[DFT (r2SCAN)] C₂InTh₃ (space group P6₃/mmc): modulus of rigidity (G) = 38 GPa, Young's modulus = 99 GPa
[r2SCAN+rVV10] As₃CsO₈ (space group C2/c): cell volume per atom = 14.5 Å3/atom [expt.: volume = 14.53 Å³/atom (293 K, diffraction)]
[DFT (r2SCAN)] GaSnY₂ (space group P2₁/m), (10-1) surface plane (remark: on (10−1), O next to Y, H to Ga and Y): r2SCAN activation energy for dissociation of adsorbed H₂O = 0.43 eV, energy of dissociatively adsorbed H₂O with adjacent fragments, using the r²SCAN functional = -2.16 eV, ETS for H₂O dissociation in r2SCAN = -0.452 eV
[DFT (r2SCAN)] Ti2GeN (space group P63/mmc), (10-10) surface (remark: on (10−10), next to Ti): r2SCAN activation energy for dissociation of adsorbed H₂ = 0.80 eV, r2SCAN H₂(g) dissociative chemisorption barrier = 0.59 eV, energy of dissociatively adsorbed H₂ with adjacent fragments, using the r²SCAN functional = 0.24 eV, ETS for H₂ dissociation in r2SCAN = 0.59 eV